Simulation summary

We ran HSE06 on A-type Y2O3 (P-3m1) (-3% uniaxial strain along [11-20], other dimensions held) and found that its theoretical electronic band gap is 5.9 eV. Experimentally, unstrained Y2O3 (Ia-3) has a band gap of 5.6 eV (approximate value).
When Cu<sub>3</sub>Pt<sub>4</sub>Sn (I4/mmm) is calculated with LDA (VWN), the theoretical electronic band gap is 0.0 eV.
When MgIrZn2O6 (R3) is calculated with r2SCAN, the theoretical electronic band gap is 0.0 eV.
When ScTaO4 (Cmmm) (+2% uniaxial strain along [010]) is calculated with rSCAN, the theoretical electronic band gap is 3.1 eV.
When BiIn<sub>4</sub>P<sub>3</sub> (I-42m) is calculated with SOGGA11, the theoretical electronic band gap is 0.0 eV.
We ran HISS on CrGa (Fd-3m) (cell parameters taken from CrAl) and found that its theoretical electronic band gap is 0.0 eV.
When Hf<sub>3</sub>Mn<sub>2</sub>Pd (P4/mmm) (+2% (110) biaxial strain) is calculated with WC, the theoretical electronic band gap is 0.0 eV.
When Pb<sub>4</sub>SSe<sub>3</sub> (R-3m) is calculated with LDA (VWN), the theoretical electronic band gap is 0.3 eV.
We ran HSE06 on CoCr<sub>6</sub>Mo<sub>2</sub>Nb<sub>2</sub>Ni (P2/m) and found that its theoretical electronic band gap is 0.0 eV.
When Tl2VSCl5 (I4mm) (+2% biaxial strain in the (001) plane) is calculated with LAK (remark: doubtful: the result may owe much to the strain of another method's geometry), the theoretical electronic band gap is 1.1 eV.
When C<sub>20</sub>H<sub>24</sub>N<sub>4</sub>O<sub>10</sub> (P-1) (at a pressure of 1.5 GPa) is calculated with evGW@r²SCAN, the theoretical electronic band gap is 5.0 eV.
When selenium dioxide (Pmc2<sub>1</sub>) (-1.5% (100) biaxial strain) is calculated with optB88-vdW, the theoretical electronic band gap is 3.7 eV.
We ran LDA on Si2H7NS (Cc) (-0.75% biaxial strain in the (001) plane) (remark: doubtful: the cells may differ in a second way, such as a distortion that only some of them made, so their differences needn't come from the stated change) and found that its theoretical electronic band gap is 2.8 eV.
When AlHf<sub>5</sub>Hg<sub>4</sub> (P4/mmm) (cell parameters taken from Hf<sub>5</sub>Zn<sub>4</sub>Al) is calculated with HSE12s+SOC, the theoretical electronic band gap is 0.0 eV.
We ran rev-vdW-DF2 on GeS<sub>4</sub>Sb<sub>2</sub> (R3m) and found that its theoretical electronic band gap is 0.2 eV.
We ran HSE06 on MoAu8 (I4/mmm) and found that its theoretical electronic band gap is 0.0 eV.
When Ge6TeSe3S2 (P1) is calculated with AM05, the theoretical electronic band gap is 0.2 eV.
We ran B1WC on Mo<sub>4</sub>S<sub>6</sub>SeTe (Pm) and found that its theoretical electronic band gap is 1.1 eV.
When I<sub>3</sub>InMn (C2/m) is calculated with HSE06, the theoretical electronic band gap is 3.0 eV.
When ZrS3 (P21/m) is calculated with HSE06+D3, the theoretical electronic band gap is 2.0 eV. Experiment gives ZrS3 (P21/m) a band gap of 2.0 eV (roughly, at an unstated temperature).
When HfN<sub>3</sub>V<sub>2</sub> (P2<sub>1</sub>/m) (cell parameters taken from HfTi<sub>2</sub>N<sub>3</sub>) is calculated with HSEsol, the theoretical electronic band gap is 0.0 eV.
We ran LDA on GaInTa<sub>4</sub> (C2/m) and found that its theoretical electronic band gap is 0.0 eV.
When NbPtS<sub>2</sub>Se<sub>2</sub> (Pm) (at a pressure of 3 GPa) is calculated with r²SCAN+D3(BJ), the theoretical electronic band gap is 0.0 eV.
We ran PBEsol on CMgTi<sub>2</sub> (R-3m) (shear strain of +1.8% between the [11-20] and [0001] directions) and found that its theoretical electronic band gap is 0.0 eV.